{"compound": "MoO3-II", "space_group": "P2_1/m", "method": "DFT-HSE06", "theoretical minimum direct band gap [eV]": 4.26, "experiment": "MoO3 (orthorhombic alpha-MoO3, Pnma): smallest direct gap 3.2 eV (nanostructure, diffuse reflectance spectroscopy)"}
{"compound": "Rb2AgVSe4", "space_group": "Fddd", "method": "DFT-HSE06", "theoretical minimum direct band gap [eV]": 1.71}
{"compound": "NaGaS2", "space_group": "I-42d", "method": "DFT-HSE06", "theoretical minimum direct band gap [eV]": 3.81}
{"compound": "Pb2TeO2F4", "space_group": "C2/m", "method": "DFT-HSE06", "theoretical minimum direct band gap [eV]": 3.96}
{"compound": "NaAgSiS3", "space_group": "Cc", "method": "HSEsol", "theoretical minimum direct band gap [eV]": 3.63, "calculated density [g/cm³]": 3.19, "energy above the convex hull of competing phases [meV/atom]": 31}
{"compound": "BaCa(CO3)2", "space_group": "R-3m", "method": "DFT-HSE06", "theoretical minimum direct band gap [eV]": 5.92, "calculated density [g/cm³]": 3.47, "energy above the convex hull of competing phases [meV/atom]": 24, "experiment": "BaCa(CO3)2 (alstonite): density 3.707 g/cm³ (natural, contains 4.25 wt% SrO, pycnometer)"}
{"compound": "Cs3LuCl6", "space_group": "I4/m", "method": "r2SCAN+rVV10", "theoretical minimum direct band gap [eV]": 5.69}
{"compound": "NaLi2TaO4", "space_group": "Pmn2_1", "method": "DFT-HSE06", "theoretical minimum direct band gap [eV]": 6.52}